Calculated properties

- trigonal IrAl [P3m1], -3% isotropic strain within the (0001) plane: PBE volume 14.0 Å³/atom
- YNi4Al [P-6m2], +2% biaxial strain in the (10-10) plane: SevenNet-0 (machine-learned potential) volume 14.5 Å³/atom
- rhombohedral Zn$_2$SeTe [R3m]: PBEsol volume 25.1 Å³/atom
- rhombohedral BiTaC$_2$ [R3m]: LDA volume 18.3 Å³/atom
- double perovskite Ba2MgWO6 [Fm-3m]: r2SCAN volume 13.4 Å³/atom; vs lab value: volume = 13.32 Å³/atom (diffraction)
- SiGe [Pm]: PET-OMat-S (machine-learned potential) volume 22.0 Å³/atom
- half-Heusler MgNiBi, under 1 GPa pressure: PBE volume 20.3 Å³/atom
- trigonal InGaNAs [P3m1]: MACE-MPA-0 (machine-learned potential) volume 19.5 Å³/atom
- NbO2 [I41/amd], at 3 GPa: PET-OMAD-S (machine-learned potential) volume 11.5 Å³/atom; vs lab value: NbO2 (I41/a) at ambient pressure: volume = 11.72 Å³/atom (diffraction)
- trigonal In$_4$AlGaAs$_4$Sb$_2$ [P3m1], ε_[1$\bar{1}$00] = -1.6%, uniaxial: PBEsol volume 28.3 Å³/atom
- monoclinic TiNb$_2$TaC$_4$ [P2/m], ε_[100] = +1.5%, uniaxial: MACE-MPA-0 (machine-learned potential) volume 11.1 Å³/atom
- rhombohedral PbAl$_2$HfO$_6$ [R32]: LDA volume 10.1 Å³/atom
- hexagonal TaTiSe$_4$ [P$\bar{6}$m2]: PBE+D3(BJ) volume 20.6 Å³/atom
- WNb [Cmmm]: PET-MAD-S 1.6 (machine-learned potential) volume 16.9 Å³/atom
- Cu6AlSn [Pmm2], -1.5% uniaxial strain along [001]: SevenNet-0 (machine-learned potential) volume 13.4 Å³/atom
- tetragonal SrZn$_2$Ge$_2$ [I4/mmm]: MACE-MPA-0 (machine-learned potential) volume 20.8 Å³/atom
- tetragonal SnCO$_4$ [I$\bar{4}$], -2.4% isotropic strain within the (001) plane: PET-OMAD-S (machine-learned potential) volume 12.3 Å³/atom
- monoclinic Y$_2$In$_2$AlGaN$_6$ [Pm]: PBE volume 12.3 Å³/atom
- Mg2CdHgTe4 [Cm], -0.75% biaxial strain in the (001) plane: PBEsol volume 33.7 Å³/atom
- monoclinic Pt$_4$SiGe$_3$ [Pm]: rSCAN volume 16.1 Å³/atom
- cubic GaN: PBE volume 12.2 Å³/atom; vs lab value: GaN (P63mc): volume = 11.52 Å³/atom (diffraction)
- trigonal ScInN$_2$ [P3m1]: r2SCAN volume 15.0 Å³/atom
- hexagonal Pd$_4$GeSi [P$\bar{6}$m2]: SevenNet-0 (machine-learned potential) volume 14.8 Å³/atom
- tetragonal CsAgO [I4/mmm]: PET-OMAD-S (machine-learned potential) volume 26.1 Å³/atom; vs lab value: volume = 26.96 Å³/atom (diffraction)